First-principles data

SbO2H5Cl6 in C2/c; r²SCAN+D4; calculated E_g^dir: 2.32 eV
Mo5Ti5Ge2B4 in Cm; PBEsol, at 300 K with vibrations; atomic volume at 300 K with phonon contributions (PBEsol): 12.90 Å^3/atom
CuVO3 in P21/m; r2SCAN meta-GGA; magnetic moment per atom: 0.0 μB per atom
CdAu2PtCa4 in P4/mmm; r2SCAN meta-GGA; magnetic moment per atom: 0.0 μB per atom
elpasolite MoNaCs2Cl6; r²SCAN+rVV10; average volume per atom: 28 Å^3/atom
ZnGeN2 in I-42d; r²SCAN+rVV10; average volume per atom: 11 Å^3/atom [expt.: ZnGeN2 (Pna21): volume = 11.40 Å³/atom (diffraction)]
FeMnO2 in Pmc2_1; r²SCAN+U; largest site-resolved magnetic moment: 4.01 μB; magnetic polarization J: 0.23 T; energy by which FM order is favored over the best competing order: -118 meV per magnetic atom
ZrTi5Sb2 in P-4m2; DFT (PBE); magnetic moment per atom: 0.0 μB per atom